DFT results

Q: What does DFT-HSE06 give for F incorporated on the P sublattice (F_P) in cadmium germanium phosphide chalcopyrite (1 out of 16)?
A: The calculated largest energy gap near the Fermi level is 1.125 eV and the calculated electronic gap between occupied and empty levels is 1.125 eV.
Experimentally, undoped CdGeP2 (I-42d) has a band gap of 1.72 eV.

Q: What does DFT-r2SCAN give for Co2Mo(001) in Cmcm (thickness t = 8.2 Å)?
A: The N(E) within ~0.2 eV of E_F is 0.959 states/eV per atom, the spin polarization P close to the Fermi level is -9.07 % and the largest local spin magnetic moment μ_spin is 1.554 Bohr magnetons.

Q: What does DFT-PBEsol give for Nb3KRb2O9 in P3m1?
A: The ΔE_f is -2.56 eV per atom.

Q: What does DFT-PBEsol give for zircon-type thulium vanadate(100) (thickness t = 3.5 Å)?
A: The total magnetic moment per atom is 0.33 Bohr magnetons per atom.

Task: estimate the DFT (LDA) result for Ga3Ni in P4_2/mnm.
Answer: N(E) within ~0.4 eV of E_F 0.425 states/eV per atom

Q: What does MACE-MPA-0 (machine-learned potential) give for Sr6SiGeO2 in Pmn2_1?
A: The compression modulus is 49 GPa.

Q: What does DFT-HSE06 give for the (001) surface of Rh2B in Pnnm (6.3 Å film)?
A: The calculated band gap is 0.00 eV.

Q: What does DFT-r2SCAN give for a neutral In-on-Al antisite defect (In_Al) in Al2GaInP4 in Pmm2 (supercell size: 64 atoms)?
A: The calculated largest energy gap near the Fermi level is 1.837 eV and the calculated electronic gap between occupied and empty levels is 1.837 eV.

Task: estimate the r2SCAN+SOC result for AlTa2(001) in I4_1/amd (thickness t = 12.9 Å).
Answer: N(E) within ~0.2 eV of E_F 0.548 states/eV per atom

Task: estimate the optB88-vdW result for ZrVSe4 in P21.
Answer: total magnetic moment per atom 0.17 Bohr magnetons per atom

Task: estimate the DFT-PBEsol result for a neutral Ag-on-Rh antisite defect (Ag_Rh) in Zn3AgRh2 in P4/mmm (supercell size: 24 atoms).
Answer: N(E) within ~0.4 eV of E_F 0.286 states/eV per atom

Q: What does DFT-r2SCAN give for Sc2Fe3RuC2P2 in Cm?
A: The N(E) within ~0.4 eV of E_F is 0.499 states/eV per atom and the mixing energy relative to ScFe2CP and ScRu2CP in the Cmcm structure is 11.87 meV per atom.